Simulation summary

* NiFeTaTi (F-43m): DFT-r2SCAN (remark: doubtful) E_f -0.15 eV per atom
* Te3P4 (R-3m), on the lattice of Te3As4: r²SCAN+D3(BJ) mean NN distance 2.698 angstrom, mean radius of the first coordination shell around the phosphorus site 2.715 angstrom
* CsCl-type iron monoaluminide, +1.6% (111) biaxial strain: r²SCAN+SOC (remark: doubtful: the run may have ended in a false, metastable or unconverged electronic or spin state) magnetic moment 0.91 Bohr magnetons per atom
* SnNiIrZr (R3m): DFT-r2SCAN volume 16.6 Å³ per atom
* C18H10Cl2O2S2 (P-1): r²SCAN+D4 volume 11.1 Å³ per atom; vs measured: volume = 11.20 Å³/atom (130 K, diffraction)
* Al2Ga4AsSb5 (C2), +1% (001) biaxial strain: DFT-r2SCAN direction-averaged hole mass mh (harmonic mean) 0.104 m0, E(ε) − E(0) 1.832 meV/atom, average in-plane stress (σxx + σyy)/2 (tensile > 0) 1.079 GPa
* Ir2TiWO8 (Cmm2), -1% (100) biaxial strain: DFT-r2SCAN E(ε) − E(0) 4.292 meV/atom, average in-plane stress (σxx + σyy)/2 (tensile > 0) -6.043 GPa
* SnTiBa2O6 (P4/mmm), +5.4% [001]/[110] shear strain: PBEsol0 calculated energy band gap 4.85 eV
* Xe (xenon) (P6_3/mmc), at 3 gigapascals: DFT (LDA) CBM effective mass 0.28 m0
* Ti2PbBaO6 (Pmm2): TPSS (remark: doubtful) CBM effective mass 0.71 m0
* Al3Cu4 (R3): DFT-PBEsol N(E) within ~0.2 eV of EF 0.269 states/eV per atom, ΔE relative to Immm 32.91 meV/atom
* Ni8Pt2Co (C2/m), -0.5% (010) biaxial strain: HISS magnetic moment 0.86 Bohr magnetons per atom
* Cu2SiSe3 (Cc): DFT-HSE06 threshold energy for strong absorption (10 per micrometer) 2.081 eV, power reflection coefficient at 589 nm 31.65 %, n(589 nm) 3.496, optical extinction coefficient at a wavelength of 589 nm 0.497, n(193 nm) 2.330, optical extinction coefficient at a wavelength of 193 nm 1.505
* C3H5AuClN (P2_1/m), at 8 gigapascals: HSE06+D3 volume 9.3 Å³ per atom
* B20 manganese monosilicide, +1.5% axial strain in the [001] direction: DFT (LDA) magnetic moment 0.38 Bohr magnetons per atom; vs measured: MnSi (P213): net moment = 0.2 μB/atom (at 5 K, from the saturated magnetisation, on a single crystal)
* Nb2Ta2C5 (Cm), +2.4% (001) biaxial strain: DFT-PBEsol N(E) within ~0.2 eV of EF 0.415 states/eV per atom, E(ε) − E(0) 21.52 meV/atom, average in-plane stress (σxx + σyy)/2 (tensile > 0) 12.17 GPa
* V2HfC2 (Immm): PET-MAD-S 1.6 (machine-learned potential) lowest optical phonon frequency at Γ (imaginary shown as negative) 139.6 cm^-1
* Ti2VSSe5 (P3m1), +1.5% shear strain between [11-20] and [1-100]: PBEsol+DMFT largest screened d-shell local moment in the paramagnetic phase 0.956 μB, max. d-shell μ_inst 2.016 μB, ratio of the quasiparticle effective mass to the band mass 1.807
* InCuAgY (F-43m): PET-OMat-S (machine-learned potential) lowest optical phonon frequency at Γ (imaginary shown as negative) 90.38 cm^-1
* Li4BaSb2 (R-3m): N12 (remark: doubtful: the gap is so narrow that the bands may be inverted) direction-averaged hole mass mh (harmonic mean) 0.279 m0
* AlNi5Mn (P4/mmm): DFT-PBEsol (remark: not the ground state) longitudinal sound speed in the polycrystalline material 5.807 km s⁻¹, polycrystalline transverse sound velocity 2.940 km s⁻¹, θD^el 431.5 K
* Ti7Te (Fm-3m), at 3 gigapascals: DFT-r2SCAN unit cell dimension a 8.169 angstrom, theoretical density 5.637 g/cc, mean NN distance 2.888 angstrom, shortest Te–neighbor distance in the first coordination shell 2.888 angstrom, longest center-to-vertex distance in the Te coordination polyhedron 2.888 angstrom, relative change in volume ΔV/V0 -2.411 %
* Zr6CSn (R-3): DFT (LDA) E_f -0.40 eV per atom
* Ga4Pt2Mg3 (C2/m): DFT-PBEsol volume 16.7 Å³ per atom